DFT results

Task: estimate the r2SCAN+D3(BJ) result for trigonal InScSe3 in P3m1.
Answer: volume 27.7 Å³ per atom

Task: estimate the GGA-PBE result for VAl5 in R-3c.
Answer: lattice constant a 4.944 Å, lattice constant c 26.09 Å, density 3.352 g/cm³, mean distance to the nearest neighbour 2.708 Å, shortest distance from Al to its first shell of neighbours 2.705 Å and longest distance from Al to its first shell of neighbours 2.997 Å

Q: What does GGA-PBEsol give for hexagonal tungsten mononitride in P63/mmc?
A: The density of states within about 0.2 eV of the Fermi level is 0.320 states/eV per atom.

Task: estimate the DFT-LDA result for 1T-platinum diselenide in P-3m1 (+2% uniaxial strain parallel to [0001]).
Answer: density of states within about 0.2 eV of the Fermi level 0.252 states/eV per atom, mean Fermi velocity 4.726 10⁵ m/s, energy relative to the unstrained cell 0.956 meV/atom and uniaxial stress, positive in tension 0.976 GPa

Q: What does GGA-PBE give for orthorhombic ordered Ge0.5Si0.5O2 in Cmmm (+0.5% uniaxial strain parallel to [100])?
A: The theoretical band gap is 2.67 eV.

Q: What does GGA-PBEsol give for cubic barium fluoride in Fm-3m?
A: The Poisson's ratio (Hill average) is 0.318, the longitudinal speed of sound in a polycrystal is 4.387 km/s, the transverse speed of sound in a polycrystal is 2.267 km/s and the elastic Debye temperature is 282.2 K.
Measurements on BaF2 (Fm-3m) find a Poisson's ratio of 0.3, a longitudinal speed of sound of 4.342 km/s (fluorite, 298 K, Hill average, pulse superposition), a transverse speed of sound of 2.284 km/s (fluorite, 298 K, Hill average, pulse superposition) and a Debye temperature of 282 K (cubic).

Q: What does GGA-PBEsol give for CrVO4-type PVO4 ((001) in-plane biaxial strain of -2.25%)?
A: The density of states within about 0.4 eV of the Fermi level is 0.431 states/eV per atom, the spin polarisation near the Fermi level is 99.99 %, the largest spin moment on one atom is 1.869 μB, the energy relative to the unstrained cell is 8.287 meV/atom and the mean in-plane stress, positive in tension is -5.604 GPa.
Experiment gives PVO4 (Cmcm) an ordered moment of 0.8 μB (for V, at 2 K, by neutron diffraction, on a powder).

Q: What does revPBE give for tetragonal ordered Zr0.75Ti0.25O2 in P-4m2 (under 5 GPa pressure)?
A: The volume is 11.1 Å³ per atom.

Task: estimate the GGA-PBEsol result for wurtzite ZnTe in P63mc.
Answer: bulk modulus 51 GPa
Experiment gives ZnTe (F-43m) a bulk modulus of 50.9 GPa.

Task: estimate the GFN1-xTB (tight binding) result for orthorhombic Si7C in Amm2 ((001) in-plane biaxial strain of -3.6%).
Answer: volume 18.4 Å³ per atom

Task: estimate the HSE06 hybrid DFT result for a sheet of CuInP2Se6 (+2% uniaxial strain along a shortest lattice vector).
Answer: theoretical smallest direct gap 1.548 eV

Task: estimate the GGA-PBEsol result for CaCu5-type lanthanum pentanickel.
Answer: volume 13.7 Å³ per atom
Experimentally, it has a volume of 14.42 Å³/atom (diffraction).